Simulation summary

hybrid DFT (HSE06) predicts that the (11$\bar{2}$0) surface plane of trigonal Ga$_4$NP$_2$As (P3m1, #156) (9.3 Å thick layer) (remark: doubtful: the cells may differ in a second way, such as a distortion that only some of them made, so their differences needn't come from the stated change) has a theoretical band gap of 1.84 eV. hybrid DFT (HSE06) predicts that CuCd2GaS4 (Cm) has a theoretical band gap of 1.11 eV. DFT (r2SCAN) predicts that rhombohedral BiKSTe (R3m, #160) has a theoretical band gap of 1.74 eV. DFT (r2SCAN) predicts that tetragonal Sc$_4$SiTe$_3$ (I4/mmm, #139) has a theoretical band gap of 0.00 eV. DFT (PBEsol) predicts that the (100) surface of Co2Pt (Pnma) (7.7 Å film) has a theoretical band gap of 0.00 eV. In experiments on HGaO2 (Pnma), the band gap is 4.9 eV (nanostructure, UV-vis absorption). TASK predicts that alpha-HGaO$_2$ has a theoretical band gap of 5.55 eV. DFT (r2SCAN) predicts that Ba6Mg6In4GaGe (P-62m) (remark: doubtful: it relaxed to a cell whose proportions differ from the given one's by over 8%) has a theoretical band gap of 0.00 eV. AM05 gives the (0 1 0) surface plane of orthorhombic Zn$_5$Pd (Cmmm, #65) (11.5 Å thick layer) a theoretical band gap of 0.00 eV. In experiments on bulk Hg (solid, R-3m), the band gap is 0 eV (a metal, no gap). hybrid DFT (HSE06) gives the (10$\bar{1}$0) surface plane of hexagonal elemental mercury (P6$_3$/mmc, #194) (11.0 Å thick layer) a theoretical band gap of 0.00 eV. HSE12 gives the (110) surface of Sc5Ag4Al (P4/mmm) (7.2 Å film) a theoretical band gap of 0.00 eV. HSE06+D3(BJ) gives a sheet of TaPtS2Se2 (Cm) (3 layers) a theoretical band gap of 0.00 eV. SCAN0 gives monoclinic SnCu$_4$Be$_2$GeS$_8$ (C2, #5) a theoretical band gap of 2.86 eV. DFT (PBEsol) gives the (11-20) surface of In2GaPSb2 (P3m1) (4.4 Å film) a theoretical band gap of 1.25 eV. DFT (PBEsol) gives the (110) surface of WCr4 (I4/m) (4.6 Å film) a theoretical band gap of 0.00 eV. HSEsol predicts that tetragonal HgP$_2$ (P4$_3$2$_1$2, #96) has a theoretical band gap of 1.87 eV. hybrid DFT (HSE06) predicts that a thin (100)-oriented layer of AgLaAsF (~8 Å thick, indexed on the ordered crystal's axes) has a theoretical band gap of 0.32 eV. hybrid DFT (HSE06) predicts that the (100) surface of GaAlNAs (Pmn21) (6.9 Å film) has a theoretical band gap of 2.11 eV. GW (G0W0 from r2SCAN) predicts that the (100) surface of KLi2SbSe4 (I-42m) (10.5 Å film) has a theoretical band gap of 3.84 eV. hybrid DFT (HSE06) predicts that Hg2Zn3Se4Te (Imm2) has a theoretical band gap of 0.66 eV. DFT (PBEsol) gives the (1 1 0) surface plane of tetragonal ULi$_4$O$_5$ (I4/m, #87) (9.5 Å thick layer) a theoretical band gap of 2.17 eV. SCAN+rVV10 gives tetragonal Ti$_3$ZrLa$_4$Si$_4$ (I$\bar{4}$2m, #121) a theoretical band gap of 0.00 eV. In experiments on bulk TiCeGe (P4/nmm), the band gap is 0 eV (a metal, no gap). DFT (PBEsol) predicts that the (0 0 1) surface plane of tetragonal TiCeGe (P4/nmm, #129) (15.5 Å thick layer) has a theoretical band gap of 0.00 eV. As measured, ZnO2 (Pa-3) has a band gap of 4.6 eV (nanostructure, optical absorption). hybrid DFT (HSE06) predicts that the (0 0 1) surface plane of pyrite-type zinc dioxide (4.9 Å thick layer) has a theoretical band gap of 3.92 eV. DFT (PBEsol) gives the (1 1 0) surface plane of orthorhombic Pt$_3$La$_3$P$_2$ (Cmcm, #63) (7.8 Å thick layer) a theoretical band gap of 0.00 eV. DFT (PBEsol) predicts that the (0 1 0) surface plane of monoclinic ZrIn$_2$F$_6$ (C2/m, #12) (3.9 Å thick layer) has a theoretical band gap of 3.96 eV. DFT (r2SCAN) gives the (11$\bar{2}$0) surface plane of trigonal CaMg$_2$PBi (P3m1, #156) (8.9 Å thick layer) a theoretical band gap of 1.28 eV. DFT (LDA) predicts that tetragonal Ag$_4$LaMg$_5$ (P4/mmm, #123) has a theoretical band gap of 0.00 eV. PBEsol+DMFT predicts that the (1 1 0) surface plane of monoclinic Fe$_2$NiSe$_4$ (C2/m, #12) (9.9 Å thick layer) has a theoretical band gap of 0.00 eV. As measured, Ag (Fm-3m) has a band gap of 0 eV (a metal, no gap). rVV10 gives 4H-elemental silver (P6$_3$/mmc, #194) a theoretical band gap of 0.00 eV. HSEsol predicts that the (110) surface of Nb3W4Mo (P4mm) (6.7 Å film) has a theoretical band gap of 0.00 eV. hybrid DFT (HSE06) predicts that the (100) surface of K2NaTiOF5 (I4mm) (11.7 Å film) has a theoretical band gap of 5.99 eV. DFT (r2SCAN) predicts that the (10$\bar{1}$0) surface plane of trigonal Cu$_2$Pt$_3$ (P$\bar{3}$m1, #164) (7.0 Å thick layer) has a theoretical band gap of 0.00 eV.